Computed values

GGA-PBEsol gives As3SbSe3Te3 (Cm) a density of 6.213 g/cm3, an average distance from each atom to its closest neighbor of 2.708 Å, a lattice constant a of 19.23 Å, a unit-cell parameter b of 3.966 Å, a lattice constant c of 6.841 Å and a lattice angle β of the conventional cell of 98.22 °.
HSE06@PBE gives tetragonal RuIn3 intermetallic (P42/mnm, tetragonal) (under uniaxial strain of -3% in the [001] direction) a calculated electronic band gap of 0.50 eV.
LDA gives ZrSSe (P3m1) a C33 of 49.60 GPa, a C44 of 13.44 GPa and a Poisson's ratio from the Hill-averaged bulk and shear moduli of 0.216.
r²SCAN predicts that rhombohedral barium aluminum zirconium oxide BaAl2ZrO6 (R32, rhombohedral) has a calculated electronic band gap of 3.54 eV.
GGA-PBEsol gives trigonal Zr2Nb4C3N3 (P3m1, trigonal) (+2.4% (10-10) biaxial strain, out-of-plane dimension fixed) a calculated electronic band gap of 0.00 eV.
GGA-PBE gives orthorhombic tin lead silicide Sn2PbSi5 (Cmm2, orthorhombic) an average DOS within approximately ±0.2 eV of the Fermi level of 0.085 states/eV per atom.
revPBE gives Hf3Ti2N5 (R-3m) (remark: doubtful: it includes the strain energy of another functional's geometry) a formation enthalpy of -1.54 eV per atom.
PET-OMat-S (machine-learned potential) gives tetragonal yttrium manganese silicide YMn2Si2 (I4/mmm, tetragonal) a cell volume per atom of 15.6 A^3/atom.
PET-MAD-S 1.6 (machine-learned potential) predicts that Ga3P2As (Imm2) has a K0 of 72 GPa.
PET-OMat-S (machine-learned potential) predicts that monoclinic hafnium niobium carbide HfNbC2 (C2/c, monoclinic) has a formation enthalpy of -0.79 eV per atom.
GGA-PBEsol predicts that monoclinic cadmium zinc tungsten oxide CdZnW2O8 (P2, monoclinic) (-2% equibiaxial strain in (001)) (remark: doubtful) has a mh* (harmonic average over directions) of 1.378 m0.
GGA-PBEsol gives Cr3Si-type Nb3Pt (remark: without LO-TO splitting) an ω_max(Γ) of 272 cm^-1.
GGA-PBE gives cubic BaCaTiZrO6 (F-43m, cubic) (lattice parameters set to SrCaTiZrO6 values) a calculated electronic band gap of 2.45 eV.
PET-MAD-S 1.6 (machine-learned potential) gives tetragonal lithium iron phosphide LiFeP (P4/nmm, tetragonal) (ε = +3% along [001], all other strain components zero) an E_strained − E_unstrained of 3.934 meV atom⁻¹ and a uniaxial stress σ (positive in tension) of 2.611 GPa.
In the lab, Bi2Te3 (R-3m) shows a bulk modulus of 28.1 GPa (powder, equation-of-state fit below 3.2 GPa). GFN1-xTB (tight binding) gives rhombohedral bismuth telluride Bi2Te3 (R-3m, rhombohedral) a K0 of 63 GPa.
HSE gives tetragonal GeSiO4 (P-421m, tetragonal) a calculated electronic band gap of 4.88 eV.